DFT results

Compound; Space group; Functional; Remark; E_form [eV per atom]; lab value
Pt2CuZn; Pmmm, #47; PBEsol; -; -0.4; -
NbCo4Ga; F-43m, #216; r2SCAN; -; 0.0; -
CsZnInBr4Cl2; C2, #5; PET-OMAD-S (machine-learned potential); -; -1.2; -
Mn2B; I4/mcm, #140; r2SCAN+rVV10; -; -0.2; formation enthalpy -91.6 kJ/mol (tetragonal, 298 K)
AlGa3P2Bi2; C2, #5; PBEsol+D3(BJ); -; -0.1; -
Ca2SbI; R-3m, #166; r2SCAN; -; -1.5; -
NbMo2Si6; C222; RPA@r2SCAN; -; -0.4; -
Mg4Pd6SbAs; C2/m, #12; HSE06; -; -0.8; -
Ag4Al; C2/m; PBEsol; -; -0.1; -
Cu2GeSTe2; Imm2, #44; WC; -; -0.1; -
AgIn2BiS2; I-4m2; LDA; -; -0.3; -
In3AlP2Sb2; P3m1; WC; doubtful: it includes the strain energy of another functional's geometry; -0.1; -
C15 NbCr2; Fd-3m, #227; SevenNet-0 (machine-learned potential); -; -0.1; formation enthalpy -8.701 kJ/mol (drop solution calorimetry)
Ba2SeTe; P4/mmm; PBEsol; -; -1.9; -
Sn2HfO4; P42/mbc, #135; vdW-DF2; doubtful: it includes the strain energy of another functional's geometry; -2.5; -
Ge2Si; I4/mcm, #140; HSE06; -; 0.5; -
Au2Zn3; P-3m1, #164; PET-MAD-S 1.6 (machine-learned potential); -; -0.2; -
MgPb2SnTe3S; Pm; r2SCAN+rVV10; -; -0.6; -
K2NaH2F; Cm, #8; PBEsol; -; -1.0; -
CaZrSi2O7; C2; r2SCAN+D3(BJ); -; -3.4; -
Ti3Si; I4/mmm, #139; HSE06; -; -0.5; -
K2OsZnC6N6; Fm-3m, #225; LDA; -; -0.1; -
Sn7Si; I-42m; SCAN+rVV10; -; 0.2; -
TiTaNbC3; P-3m1; PBEsol; -; -0.8; -